DFT results

Task: estimate the mBEEF result for the (11-20) YTlGeBr6 surface (P312) (3.6 Å thick film) (remark: doubtful: the cell's symmetry or starting geometry may have kept it from a lower structure).
Answer: E_vac − E_VBM 7.0 eV

Q: What does r²SCAN give for a neutral Te-on-Cd antisite (site 4 of 6) in Cd2STe (P3m1) (36-atom cell, from the pure elements)?
A: The defect formation energy is 2.4 eV.

Q: What does HSE give for the (010) CdHg4SSe4 surface (Imm2) (6.5 Å thick film)?
A: The theoretical energy gap is 1.4 eV.

Q: What does r²SCAN give for Sb substituting for Se (site 7 of 7) in Cd4Zn4Se7Te (P3m1) (14.3% Sb) (remark: doubtful)?
A: The total spin moment per cell is 0.347 Bohr magnetons and the highest spin moment of any atom is 0.134 Bohr magnetons.

Task: estimate the r²SCAN result for MoMnFeGa (F-43m) (remark: without LO-TO splitting).
Answer: highest Γ-point phonon frequency 303 cm-1

Q: What does GGA-PBEsol give for Ag substituting for Pt in Pt2In3 (P-3m1) (Ag doping level: 8.33%)?
A: The near-Fermi-level density of states (DOS, window half-width ≈ 0.4 eV) is 0.264 states/eV per atom.

Q: What does HSE give for IrS2 (Pa-3) (remark: doubtful: it includes the strain energy of another functional's geometry)?
A: The E_f is -0.4 eV per atom.
Experimentally, IrS2 (Pnma) has a formation enthalpy of -140 kJ/mol, or -0.48 eV/atom (298 K, thermochemical tables).

Task: estimate the MS0 result for K4TlInCl6 (C2/m).
Answer: formation energy referenced to the Immm phases of K2TlCl3 and K2InCl3 0.002 meV per atom

Q: What does vdW-DF2 give for In3Al2N2P3 (Imm2)?
A: The theoretical lowest direct bandgap is 0.454 eV.

Task: estimate the GGA-PBEsol result for S substituting for Se in Sc4As3Se (Cmmm) (1/4 substitution).
Answer: near-Fermi-level density of states (DOS, window half-width ≈ 0.4 eV) 0.261 states/eV per atom

Task: estimate the r²SCAN result for NbGa5Se9 (P1) (pair in the close arrangement).
Answer: pair binding energy (negative = bound) -0.583 eV

Task: estimate the rVV10 result for B substituting for Ge (next to 2 S and 4 Se) in Sn2Ge2SSe7 (Pm) (1/4 substitution) (remark: doubtful: the result may have an error that comes from the set-up or the analysis).
Answer: avg. dopant–NN distance (6 neighbors) 2.532 angstrom

Task: estimate the MS-PBEl result for Co substituting for Hg in HgTe (F-43m) (1 in 16).
Answer: total spin moment per cell 2.926 Bohr magnetons and highest spin moment of any atom 2.284 Bohr magnetons

Q: What does OFR2 give for Re substituting for Al in AlB2 (aluminium diboride) (P-3m1) (1/18 substitution)?
A: The near-Fermi-level density of states (DOS, window half-width ≈ 0.4 eV) is 0.136 states/eV per atom.

Task: estimate the GGA-PBEsol result for a (010) surface slab of MoPt2Si2Ge (≈9-Å-thick layer with the outermost Si substituted by Sn, indices in the ordered crystal's lattice basis).
Answer: workfunction 4.4 eV

Task: estimate the r²SCAN result for InSbO2 (R-3m).
Answer: theoretical energy gap 0.0 eV

Task: estimate the r2SCAN+SOC result for Bi substituting for Zn in ZnInGeAs3 (Cm) (1/6 substitution).
Answer: near-Fermi-level density of states (DOS, window half-width ≈ 0.4 eV) 0.126 states/eV per atom

Q: What does r2SCAN+D3(BJ) give for a freestanding sheet of ZnTe (zinc telluride) (R-3m) (2L)?
A: The E_vac − E_VBM is 5.3 eV.
Experiment gives ZnTe (phase not stated) an ionisation energy of 5.76 eV (photothreshold).

Task: estimate the BEEF-vdW result for Ti3IrCo2 (P-3m1).
Answer: theoretical energy gap 0.0 eV

Task: estimate the r²SCAN result for the (11-20) surface of Cs2FeF6 (P-3m1) (12.2 Å film).
Answer: surface energy 0.2 J/m²

Task: estimate the PET-OMAD-S (machine-learned potential) result for the (10-10) surface of Ta2NbP3 (R32) (8.2 Å film).
Answer: surface energy 2.5 J/m²

Q: What does HSE12s give for the (010) Rb2PdO2 surface (Immm) (6.1 Å thick film)?
A: The electron affinity is 0.7 eV.

Task: estimate the HSE result for La3CBi (Pm-3m).
Answer: theoretical energy gap 0.0 eV

Task: estimate the HSE result for a neutral Fr-site vacancy in Fr2Ni3S4 (Fmmm) (36-atom supercell, elemental reference states) (remark: doubtful: it includes the strain energy of another functional's geometry).
Answer: defect formation energy 2.9 eV

Q: What does HSE give for In substituting for Nb in M-gadolinium orthoniobate (1/4 substitution)?
A: The theoretical largest gap near E_F is 3.322 eV, the theoretical occupied-unoccupied gap is 1.765 eV, the total spin moment per cell is 26 Bohr magnetons and the highest spin moment of any atom is 6.949 Bohr magnetons.
Experimentally, GdNbO4 (C2/c) has an optical gap of 4.93 eV (from a fit that allows for excitons, at an unstated temperature, by diffuse reflectance, on a powder).

Task: estimate the r2SCAN+D3(BJ) result for a neutral Te-site vacancy (2-fold site) in As2Te5 (C2/m) (35-site supercell).
Answer: average outward breathing displacement of the defect's nearest neighbours 0.117 angstrom and maximum host-atom displacement 0.377 angstrom

Task: estimate the PET-OMat-S (machine-learned potential) result for a neutral Ni-site vacancy in CoNi2Ga6 (P-3m1) (36-atom supercell, elemental reference states).
Answer: defect formation energy 0.9 eV

Q: What does HSE give for a neutral Pt-site vacancy (site 1 of 4) in CoPt4Ni3Si8 (Pm) (32-atom supercell, elemental reference states) (remark: doubtful: it includes the strain energy of another functional's geometry)?
A: The defect formation energy is 2.6 eV.

Task: estimate the SG4 result for Hf5ZrO2 (C2).
Answer: near-Fermi-level density of states (DOS, window half-width ≈ 0.4 eV) 0.572 states/eV per atom and formation energy referenced to the P6322 phases of Zr3O and Hf3O 0.023 meV per atom

Q: What does GGA-PBEsol give for eta-AuSn4 (Ccce)?
A: The E_f is -0.1 eV per atom.
Experiment gives AuSn4 (phase not stated) a formation enthalpy of -9.25 kcal/mol (298.15 K).

Q: What does r²SCAN give for Mg4AuZn3 (R-3m)?
A: The near-Fermi-level density of states (DOS, window half-width ≈ 0.4 eV) is 0.281 states/eV per atom.

Q: What does GGA-PBEsol give for a neutral Ca antisite on the Rb site in Rb2CaNiF6 (Fm-3m) (30-atom supercell, elemental reference states)?
A: The defect formation energy is -0.9 eV.